Formula & Symmetry & System & Theory & Remark & Result & measured \\
\hline
tetragonal MnRb$_{2}$CsO$_{4}$ & I$\bar{4}$ & - & DFT (r2SCAN) & - & ΔH$_{f}$ -1.79 eV atom⁻¹ & - \\
trigonal HgB$_{2}$C$_{8}$N$_{8}$ & P$\bar{3}$m1 & external pressure of 1 GPa & DFT-LDA & - & average electron effective mass 2.26 m0 & - \\
LaZrCo2Ge2 & P-3m1 & - & hybrid DFT (HSE06) & - & calculated E$_{gap}$ 0.00 eV & - \\
orthorhombic VInO$_{4}$ & Cmcm & (001) plane strained biaxially by +1% & TASK & - & calculated E$_{gap}$ 4.17 eV & - \\
SrCaP4 & C2 & at 3 GPa & DFT (r2SCAN) & - & longest Ca bond length in the first coordination shell 3.130 Å; change in cell volume -6.153 % & - \\
rhombohedral RhCsS$_{2}$ & R$\bar{3}$m & - & DFT (r2SCAN) & - & Voigt–Reuss–Hill shear modulus 38.93 GPa; VRH-averaged elastic modulus E 98.43 GPa; C$_{11}$ 145.1 GPa; C$_{12}$ 42.23 GPa; C$_{13}$ 39.57 GPa & - \\
orthorhombic Ta$_{13}$Cu$_{3}$ & Amm2 & with the lattice vectors of Cu$_{3}$Mo$_{13}$ & DFT (r2SCAN) & - & density of states within about 0.4 eV of the Fermi energy 0.741 states/eV per atom & - \\
Ru2NiAl & Fm-3m & -1% biaxial strain in the (001) plane & DFT-LDA & - & density of states within about 0.2 eV of the Fermi energy 1.137 states/eV per atom; mean Fermi velocity ⟨v$_{F}$⟩ 2.769 10⁵ m/s & - \\
hcp Ru & P6$_{3}$/mmc & (0001) plane strained biaxially by -0.8% & MS-PBEl & - & volume 13.3 Å3/atom & unstrained Ru (P63/mmc): volume = 13.55 Å³/atom (diffraction) \\
tetragonal PdPt$_{2}$Co & P4/mmm & - & PBEsol+DMFT & - & calculated E$_{gap}$ 0.00 eV & - \\
C8H5ClN4 & P-1 & +1% biaxial strain in the (001) plane, other dimensions held & HSE06+D3(BJ) & doubtful: a control may not isolate what it is meant to, or may not be quite as described & calculated E$_{gap}$ 3.92 eV & - \\
monoclinic CCl$_{3}$F$_{3}$Si & C2/m & external pressure of 1 GPa & r2SCAN+D3(BJ) & - & average electron effective mass 2.04 m0 & - \\
orthorhombic ordered SnSe$_{0.5}$Te$_{0.5}$ & Pmn2$_{1}$ & +0.8% strain applied along the [100] axis & GW (G0W0 from HSE06) & - & calculated smallest direct gap 1.144 eV & - \\
orthorhombic S & Pnnm & (001) plane strained biaxially by -3% & evGW0@r2SCAN & - & calculated smallest direct gap 3.722 eV & - \\
tetragonal NbOF$_{2}$ & P4/mmm & - & DFT-LDA & - & C$_{13}$ 27.48 GPa; C$_{33}$ 586.5 GPa; C$_{44}$ 25.61 GPa; ν$_{H}$ 0.336; v$_{L}$ (polycrystal) 7.684 km s⁻¹; polycrystalline transverse sound velocity 3.817 km s⁻¹ & - \\
monoclinic PtCo$_{4}$Mn & P2/m & +3% strain applied along the [100] axis & DFT (PBEsol) & - & net spin moment 1.65 μ_B/atom & - \\
Ba6AlSbAs & P-6 & - & hybrid DFT (HSE06) & - & density of states within about 0.2 eV of the Fermi energy 0.589 states/eV per atom & - \\
trigonal CoMgK$_{2}$H$_{6}$ & P$\bar{3}$m1 & - & hybrid DFT (HSE06) & - & C$_{33}$ 110.8 GPa; C$_{44}$ 10.79 GPa; ν$_{H}$ 0.209; v$_{L}$ (polycrystal) 4.619 km s⁻¹; polycrystalline transverse sound velocity 2.801 km s⁻¹; Debye temperature from elastic constants 380.0 K & - \\
PbZn4S3Se2 & I-4m2 & - & DFT (r2SCAN) & - & calculated smallest direct gap 1.687 eV & - \\
orthorhombic TlK$_{2}$PO$_{4}$ & Imm2 & - & DFT (PBEsol) & doubtful & average electron effective mass 1.09 m0 & - \\
tetragonal Ir$_{2}$PdTa$_{3}$ & P4/mmm & - & hybrid DFT (HSE06) & without LO-TO splitting & ω$_{max}$(Γ) 184 cm⁻¹ & - \\
orthorhombic CuSbS & Pmn2$_{1}$ & with the lattice vectors of CuSbSe & DFT (r2SCAN) & - & density of states within about 0.2 eV of the Fermi energy 0.344 states/eV per atom & - \\
Cd3S2Te & Cm & +1.5% biaxial strain in the (001) plane & PBE0-1/3 & - & calculated smallest direct gap 2.596 eV & - \\
cubic BaSi$_{2}$ & P4$_{3}$32 & (001) plane strained biaxially by +1.2% & PET-OMat-S (machine-learned potential) & - & strain energy 1.682 meV per atom; average in-plane normal stress (+ tensile, − compressive) 0.858 GPa & - \\